hexagonal ordered Mg₀.₅Zn₀.₅Se (space group P6₃mc) by DFT (PBEsol) -> mean atomic volume 25.0 Å³ per atom
monoclinic Cu₆STeCl₂ (space group C2) by DFT (PBE) -> calculated minimum direct band gap 0.709 eV
orthorhombic CdMnB₄H₁₆ (space group Cmm2) by PET-OMat-S (machine-learned potential) -> heat of formation -0.03 eV per atom
tetragonal Ni₄CoSi₁₀ (space group I4/m), at 2.5 GPa by DFT (r2SCAN) -> a-axis lattice constant 8.417 Å, c lattice constant 5.330 Å, mass density 5.054 g cm⁻³, average nearest-neighbor distance 2.295 Å, minimum first-shell distance around Si 2.293 Å, d_max from Si to its first coordination shell 2.314 Å
cubic CdLi (space group Pm3̄m) by DFT (PBEsol) (remark: doubtful) -> average band velocity magnitude at E_F 10.91 10⁵ m/s
In2GaAs2Sb (space group Cm), +1.6% biaxial strain in the (100) plane by rSCAN -> calculated band gap E_g 0.00 eV
monoclinic KH₂PO₃S (space group Cm), -0.5% biaxial strain in the (010) plane by DFT (PBEsol) -> a-axis lattice constant 6.457 Å, cell length b 6.273 Å, c lattice constant 5.877 Å, mass density 2.249 g cm⁻³, average nearest-neighbor distance 1.501 Å, minimum first-shell distance around P 1.556 Å; vs measured: KH2PO3S (Cm): a = 6.549, b = 6.317, c = 5.894 Å (293 K, X-ray diffraction, on the paper's own axes)
fluorite-type CoSi₂ (space group Fm3̄m) by DFT (PBE) -> c44 84.80 GPa; vs measured: C44 84 GPa (single crystal, 298 K, ultrasonic)
zincblende InAs, -2.4% biaxial strain in the (001) plane by PBE0 -> calculated band gap E_g 0.49 eV; vs measured: unstrained InAs (cubic, F-43m): band gap 0.36 eV (300 K)
Ga4PAsSb2 (space group Pm), -1.2% uniaxial strain along [100] by DFT (PBEsol) -> total energy per atom referenced to zero strain 0.757 meV/atom, σ_uniaxial (tensile > 0) -0.792 GPa
Fe2IrCo (space group Cmmm) by DFT-LDA -> density of electronic states g(E) within roughly 0.2 eV on either side of the Fermi level 1.013 states/eV per atom, spin polarisation near the Fermi level -10.90 %, maximum local spin moment 2.516 μB
orthorhombic Sn₂Co₃Mn₃ (space group Amm2), -3% biaxial strain in the (001) plane, other dimensions held by DFT (PBE) -> density of electronic states g(E) within roughly 0.2 eV on either side of the Fermi level 1.183 states/eV per atom, spin polarisation near the Fermi level -28.63 %, maximum local spin moment 2.096 μB, total energy per atom referenced to zero strain 21.17 meV/atom, mean in-plane stress (negative in compression) -8.597 GPa
SiGe (space group P63/mmc) by GFN1-xTB (tight binding) -> density of electronic states g(E) within roughly 0.2 eV on either side of the Fermi level 0.494 states/eV per atom, average band velocity magnitude at E_F 6.309 10⁵ m/s, E − E(P3m1) 368.1 meV/atom
monoclinic Al₂GaScN₄ (space group P2/m) by DFT (PBEsol) -> hole eff. mass (directional harmonic avg.) 0.513 mₑ, arithmetic mean of the Voigt and Reuss shear moduli 164.6 GPa, E_Hill 401.1 GPa
rhombohedral TiZrZn₂O₆ (space group R3̄), R-3 order with 100% unlike pairs by DFT-LDA (remark: doubtful: it includes the strain energy of another functional's geometry) -> configurational energy (R3 ordering taken as zero) 5.974 meV/atom
sphalerite ZnTe, +1.6% biaxial strain in the (001) plane, other dimensions held by PET-OMAD-S (machine-learned potential) -> total energy per atom referenced to zero strain 4.635 meV/atom, mean in-plane stress (negative in compression) 1.585 GPa